Calculated properties

zinc-blende GaP was studied in WC, where its atomic volume equals 20.6 Å^3/atom. In the lab, it shows a volume of 20.24 Å³/atom (diffraction).
NiSnS₂ (P3̄m1) was studied in MACE-MPA-0 (machine-learned potential), where its c44 equals 31.74 GPa, its Poisson's ratio νH in the Hill approximation equals 0.417, its polycrystalline longitudinal elastic wave velocity vl equals 4.160 km/s, its transverse sound velocity vt of the polycrystalline aggregate equals 1.569 km/s and its elastic Debye temperature θD equals 200.5 K.
Be₃ZnSe₄ (R3m) (at the lattice parameters of Be₃ZnS₄) was studied in PBEsol0, where its computed smallest valence-to-conduction band gap at the same k-point equals 4.534 eV.
Within DFT (PBEsol), CuAl (Pm3̄m) is found to have an average DOS within approximately ±0.2 eV of the Fermi level of 0.323 states/eV per atom and a mean Fermi velocity ⟨vF⟩ of 8.950 10⁵ m/s.